First-principles data

| formula | symmetry | case | functional | remark | result | measured |
|---|---|---|---|---|---|---|
| GeGa4Se7 | #164 | - | rev-vdW-DF2 | - | mean atomic volume 22.0 Å³ per atom | - |
| Ga5N2PAs2 | R3m | - | r2SCAN | - | mean atomic volume 17.5 Å³ per atom | - |
| ScSr2O3F | #129 | - | SevenNet-l3i5 (machine-learned potential) | without LO-TO splitting | top zone-centre optical mode 618 cm^-1 | - |
| Sn2CaRb2Se4 | #12 | - | SG4 | doubtful: it includes the strain energy of another functional's geometry | ΔEf -1.02 eV per atom | - |
| gupeiite (triiron silicide) | - | - | r2SCAN+SOC | - | magnetic moment 1.51 μB/atom | saturation moment per atom = 1.21 μB (D0_3 (AlFe3 type), 6.5 K) |
| Fe3W2Si | #194 | spin-parallel state | HSE06 | - | calculated energy band gap 0.00 eV | - |
| C2N2S2Se | #62 | - | PET-OMat-S+D3(BJ) (machine-learned potential) | - | mean atomic volume 19.0 Å³ per atom | volume = 20.39 Å³/atom (diffraction) |
| Pd3Rh | #59 | - | LDA | - | magnetic moment 0.23 μB/atom | - |